Calculated properties

Within MACE-MPA-0 (machine-learned potential), Na2MgSnBr6 (space group R3, #146) is found to have an average volume per atom of 31.0 Å3/atom.

MgCeSn (space group I4/mmm, #139) (ε_biax = +3% in the (100) plane) was studied in r2SCAN, where its average volume per atom equals 29.2 Å3/atom.

Within HSE06, VNbMoP3 (space group R3, #146) is found to have an average volume per atom of 14.3 Å3/atom.

Within PBEsol, Mg3YPd4 (space group P4/mmm, #123) is found to have an average volume per atom of 17.0 Å3/atom.

Within PBEsol, InBiS2 (space group C2/m, #12) is found to have an average volume per atom of 25.4 Å3/atom.

Within HSE06, epsilon-dititanium nitride (ε_biax = -1% in the (110) plane) is found to have an average volume per atom of 11.9 Å3/atom. Experimentally, unstrained Ti2N (P42/mnm) has a volume of 12.37 Å³/atom (diffraction).

wurtzite GaAs (space group P63mc) (+3% biaxial strain in the (11-20) plane) was studied in TPSSh, where its average volume per atom equals 24.0 Å3/atom. Experimentally, unstrained GaAs (F-43m) has a volume of 22.59 Å³/atom (diffraction).

AlBN2 (space group P-4m2) was studied in optB88-vdW, where its average volume per atom equals 8.2 Å3/atom.

Within PET-OMat-S (machine-learned potential), ZnHg2SSe2 (space group Cmc21, #36) is found to have an average volume per atom of 26.8 Å3/atom.

Within MS-B86bl, Ti2TaSn (space group P4/mmm, #123) is found to have an average volume per atom of 18.0 Å3/atom.

SnPb3Te4 (space group Pm-3m, #221) was studied in WC, where its average volume per atom equals 33.4 Å3/atom.

Within PET-OMat-S (machine-learned potential), CuInSn (space group Ima2) is found to have an average volume per atom of 20.8 Å3/atom.